Simulation summary

formula & space group & case & functional & remark & result & measured \\
\hline
A15 tungsten & - & ε_[110] = -1%, uniaxial & GFN1-xTB (tight binding) & - & volume 17.7 Å³ per atom & unstrained W (Pm-3n): volume 16.42 Å³/atom (diffraction) \\
K2LiGaF6 & Fm-3m & under an applied pressure of 7.5 GPa & HSE06 & doubtful & hole mass (harmonic mean over directions) 2.365 m_e & - \\
CaTiH4 & R-3m & - & HSE06 & - & energy of formation -0.46 eV per atom & - \\
Cu3Sn & P63/mmc & (11-20) plane strained biaxially by +2.4% & PBEsol & - & density of states within about 0.2 eV of the Fermi level 0.284 states/eV per atom; energy relative to the unstrained cell 6.264 meV/atom; mean in-plane stress, positive in tension 3.340 GPa & - \\
Ag2ScGaS4 & I-42m & - & HSE06 & - & energy of formation -0.93 eV per atom & - \\
RbYBiH & R3m & - & HSE12s & doubtful & hole mass (harmonic mean over directions) 1.661 m_e & - \\
Bi4Sb3Se & Pm & - & OFR2 & - & density of states within about 0.2 eV of the Fermi level 0.526 states/eV per atom & - \\
PbGe2Cl6 & C2/m & - & HSE06 & - & mean electron mass 0.52 electron masses & - \\